Computed values

compound; symmetry; case; experiment; functional; result
HfTiGeSi3; C2; -; -; MACE-MPA-0 (machine-learned potential); "polycrystalline shear modulus in the Voigt-Reuss-Hill approximation 90.64 GPa; isotropic Young's modulus in the Voigt–Reuss–Hill (VRH) scheme 226.1 GPa"
B2CTe; #160; As_{Te} center, 25% As; -; rev-vdW-DF2; density of states N(E) averaged over approximately EF ± 0.4 eV 0.180 states/eV per atom
In2GaAs2Sb (100); #44; 8.6 Å film; -; DFT-PBEsol; E_vac − E_CBM 3.92 eV
TiNb2MoN4 (titanium niobium molybdenum nitride); #187; (11-20) surface plane, 5.8 Å film; -; DFT-PBEsol; WF 3.44 eV
AlIn2Ga3As6 (aluminum indium gallium arsenide); #157; (10-10) surface plane, 18.4 Å film; -; DFT-PBEsol; ionization potential 4.88 eV
Y4O4TeSe; #65; -; -; DFT-PBE; "volumetric mass density 5.567 g/cm3; mean nearest-neighbour distance 2.467 angstrom; lattice parameter along the a axis 5.501 angstrom; lattice parameter b 12.34 angstrom; c-axis lattice parameter 5.501 angstrom; avg. distance from Te to its 22 NNs 3.648 angstrom"
ordered W0.2Mo0.8; #69; -; -; MACE-MPA-0 (machine-learned potential); formation energy per atom 0.00 eV atom⁻¹
ordered SnS0.5Se1.5; #10; P_{S} center, 1 in 4; -; DFT-HSE06; "calculated max. energy gap near EF 0.362 eV; calculated HOMO-LUMO gap 0.362 eV; net spin magnetic moment per cell 1 μB; maximum local spin moment 0.302 μB"
rutile germanium(IV) oxide; #136; neutral H_{i} center, 24-atom cell, O-rich; -; MACE-MPA-0 (machine-learned potential); energy of formation 0.33 eV
ordered GaTe0.5Se0.5; #164; atomically thin sheet, 2 layers; GaTe0.5Se0.5 (alloy, monoclinic, C2/m): band gap 1.8 eV (nanostructure, photoluminescence); HSE06@PBE; calculated energy gap 1.69 eV
ordered GaSe0.5S0.5; -; neutral V_{Ga} center (next to 1 Ga and 3 Se) in a sheet, 36-atom cell; -; DFT-PBEsol; "calculated max. energy gap near EF 1.305 eV; calculated HOMO-LUMO gap 0.000 eV"
HgZn2S2Se; P3m1; -; -; MACE-MPA-0+D3(BJ) (machine-learned potential); incompressibility 63 GPa
orthorhombic tridymite (silicon(IV) oxide); #20; (110) surface plane, 4.4 Å film; SiO2 (amorphous): mean surface energy 0.259 J/m² (296 K, surface enthalpy, dried precipitated silica gel, heat of solution calorimetry); BKS (force field); surface energy σ 1.39 J/m^2
ordered Hf0.5Ti0.5GeSi (110); #22; 8.6 Å film; -; DFT-PBEsol; density of states N(E) averaged over approximately EF ± 0.2 eV 0.625 states/eV per atom
lanthanum orthotantalate (LaTaO4); #119; (100) surface plane, 10.0 Å film; -; DFT-PBE; ionization potential 5.23 eV
Nb-W compound Nb2W5; #12; -; -; DFT-PBE; density of states N(E) averaged over approximately EF ± 0.2 eV 0.420 states/eV per atom